We ran GGA-PBEsol on Sc2In2AlN5 (R3m) and found that its energy of formation is -1.0 eV/atom.
When Sn2Ge3Si7 (Cm) is calculated with SevenNet-l3i5 (machine-learned potential), the energy of formation is 0.1 eV/atom.
When RbKTc2O8 (I-4) is calculated with revPBE, the energy of formation is -1.8 eV/atom.
We ran PBE+D3(BJ) on Zn4Sn2SiGeN8 (P1) and found that its energy of formation is -0.3 eV/atom.
We ran PET-OMat-S (machine-learned potential) on MoAlGe (P3212) and found that its energy of formation is -0.3 eV/atom.
We ran r²SCAN on TiTaCo8Cu2 (R3m) (remark: doubtful: it includes the strain energy of another functional's geometry) and found that its energy of formation is 0.0 eV/atom.
When Na2HgSI (P4/mmm) is calculated with GGA-PBEsol (remark: doubtful: it includes the strain energy of another functional's geometry), the energy of formation is -0.9 eV/atom.
We ran GGA-PBE on FeNi2 (I4/mmm) and found that its energy of formation is -0.1 eV/atom.
When ScGaAl2O6 (Pm) is calculated with GGA-PBEsol, the energy of formation is -2.9 eV/atom.
When Ti2Te2P (R-3m) is calculated with r2SCAN+D3(BJ), the energy of formation is -1.0 eV/atom.
We ran PBE+D3 on In2AlGaZn2O8 (R3m) (remark: doubtful: it includes the strain energy of another functional's geometry) and found that its energy of formation is -1.9 eV/atom.
When NaTaO3 (R-3) is calculated with MACE-MPA-0 (machine-learned potential), the energy of formation is -2.8 eV/atom. As measured, NaTaO3 (orthorhombic perovskite, Pnma) has a formation enthalpy of -1378 kJ/mol (powder, 298 K, oxide melt solution calorimetry with thermochemical cycle).
We ran LDA on RhCo2 (P-6m2) (remark: doubtful: it includes the strain energy of another functional's geometry) and found that its energy of formation is 0.1 eV/atom.
When Sr4H4Br3Cl (I4mm) is calculated with GGA-PBE, the energy of formation is -1.5 eV/atom.
When WFeCo2P2 (Pmn21) is calculated with GGA-PBEsol, the energy of formation is -0.6 eV/atom.
We ran r²SCAN on WRuO4 (P-421m) and found that its energy of formation is -1.8 eV/atom.
We ran r²SCAN on SrRu2As2 (I4/mmm) (remark: doubtful: it includes the strain energy of another functional's geometry) and found that its energy of formation is -0.8 eV/atom.
We ran RPBE on orthorhombic NiGe (Pnma) and found that its energy of formation is -0.2 eV/atom.
When antifluorite Li2S is calculated with BLYP (remark: doubtful: it includes the strain energy of another functional's geometry), the energy of formation is -1.5 eV/atom. As measured, Li2S (Fm-3m) has a formation enthalpy of -441.4 kJ/mol (298 K).
When A15 V3Ga (Pm-3n) is calculated with r²SCAN (remark: doubtful: it includes the strain energy of another functional's geometry), the energy of formation is -0.2 eV/atom.
We ran GGA-PBE on MgSnO2 (P21/m) and found that its energy of formation is -1.8 eV/atom.
We ran MACE-MPA-0 (machine-learned potential) on HfTaSi4 (C2/m) and found that its energy of formation is -0.5 eV/atom.
We ran PBE+D3(BJ) on HfZrTaS6 (Cm) and found that its energy of formation is -1.5 eV/atom.
When Hf3SnSe8 (P-3m1) is calculated with LDA, the energy of formation is -1.1 eV/atom.